First-principles data

## Ga4GeSb2Te (space group Fmm2, no. 42), Fmm2 ordered phase
DFT (PBEsol) results
volume: 27.5 Å³/atom

## WMoV9 (space group Cm, no. 8)
DFT (r2SCAN) results
volume: 13.7 Å³/atom

## MoPd (space group Pmma), +3% biaxial strain in the (100) plane
DFT (PBEsol) results
volume: 15.3 Å³/atom

## Ga4Al4Se7S (space group P3m1), at 3 GPa
r²SCAN+D3(BJ) results
volume: 22.5 Å³/atom

## Ti2MgB6 (space group P6/mmm, no. 191)
DFT-LDA results
volume: 8.4 Å³/atom

## Pd2B (space group Pnnm, no. 58), (001) in-plane biaxial strain of +0.75%
DFT (PBEsol) results
volume: 12.5 Å³/atom
experiment: unstrained Pd2B (Pnnm): volume 12.47 Å³/atom (diffraction)

## C10H7F2N3O (space group P-1, no. 2), at 0.5 gigapascals
r²SCAN+D3(BJ) results
volume: 9.6 Å³/atom
experiment: C10H7F2N3O (P-1) at ambient pressure: volume 10.66 Å³/atom (294 K, diffraction)

## W6Ti3Hf5 (space group Pm, no. 6)
PET-OMat-S (machine-learned potential) results
volume: 18.0 Å³/atom

## sphalerite-type CdSe
DFT (PBEsol) results
volume: 28.0 Å³/atom
experiment: CdSe (P63mc): volume 28.05 Å³/atom (diffraction)

## SnAu4Ag (space group F-43m, no. 216)
DFT (PBEsol) results
volume: 19.2 Å³/atom

## Ta4Nb2Zr2SiGe3 (space group I4mm, no. 107), -0.8% [001] uniaxial strain
PET-OMAD-S (machine-learned potential) results
volume: 17.3 Å³/atom

## ZrPd2In (space group P4/mmm)
vdW-DF-cx results
volume: 18.2 Å³/atom

## BiIn2Ni2Pd2Sb (space group Pm, no. 6)
DFT (r2SCAN) results
volume: 19.3 Å³/atom

## CSe2 (space group P4_2/mnm, no. 136), at 1 gigapascals
CHGNet 0.3.0+D3(BJ) (machine-learned potential) results
remark: doubtful: it relaxed to a cell whose proportions differ from the given one's by over 8%
volume: 28.1 Å³/atom

## InAlMgSiO6 (space group R3, no. 146)
hybrid DFT (HSE06) results
volume: 9.6 Å³/atom

## Ga4InAlCu2La2 (space group Pmm2, no. 25), (100) in-plane biaxial strain of -1.5%
MACE-MPA-0 (machine-learned potential) results
volume: 19.9 Å³/atom

## GaAu2Mg (space group P6_3/mmc, no. 194), (11-20) in-plane biaxial strain of +1.5%
PET-OMat-S (machine-learned potential) results
volume: 18.9 Å³/atom
experiment: unstrained GaAu2Mg (P63/mmc): volume 17.91 Å³/atom (297 K, diffraction)

## AlCu2BS4 (space group C2, no. 5)
SevenNet-0 (machine-learned potential) results
volume: 16.4 Å³/atom

## Co8Ti (space group I4/mmm, no. 139), -2.4% [001] uniaxial strain
DFT (PBEsol) results
volume: 10.7 Å³/atom

## PtRhLaSi2 (space group P4/nmm, no. 129)
r²SCAN+rVV10 results
volume: 17.7 Å³/atom

## Kr (space group Fm-3m, no. 225), at 4 gigapascals
r²SCAN+D3(BJ) results
volume: 32.3 Å³/atom

## ZrFe5B2 (space group Immm), spins ferromagnetic
DFT (r2SCAN) results
volume: 11.2 Å³/atom

## CoTi (space group Pm-3m, no. 221), (110) in-plane biaxial strain of -1%
MEAM (force field) results
volume: 12.3 Å³/atom

## BaSrAu3Pb4As (space group Pmm2)
MS-PBEl results
volume: 28.4 Å³/atom

## C7H7ClO4 (space group P-1, no. 2), (010) in-plane biaxial strain of +3%
PET-OMat-S+D3(BJ) (machine-learned potential) results
volume: 10.5 Å³/atom
experiment: unstrained C7H7ClO4 (P-1): volume 10.36 Å³/atom (120 K, diffraction)

## ScBiO4 (space group Cmmm), +0.5% biaxial strain in the (010) plane
vdW-DF3-opt1 results
volume: 13.1 Å³/atom

## β-USi2 (space group P6/mmm, no. 191), (10-10) in-plane biaxial strain of +2%
DFT (PBEsol) results
volume: 17.7 Å³/atom
experiment: unstrained USi2 (P6/mmm): volume 20.08 Å³/atom (diffraction)

## BaSrIrO4 (space group I4mm)
SevenNet-l3i5 (machine-learned potential) results
volume: 15.1 Å³/atom

## IrZr6Sb2 (space group P-62m, no. 189), (0001) in-plane biaxial strain of +2.4%
MACE-MPA-0 (machine-learned potential) results
volume: 22.1 Å³/atom

## Pt2Ru5Si2Ge2 (space group P3m1, no. 156)
DFT (PBEsol) results
volume: 14.6 Å³/atom

## orthorhombic Al6Mn, -2.4% [010] uniaxial strain
hybrid DFT (HSE06) results
volume: 14.8 Å³/atom

## Ti3Si4C7 (space group R3m, no. 160), at 1.5 gigapascals
DFT (r2SCAN) results
volume: 11.4 Å³/atom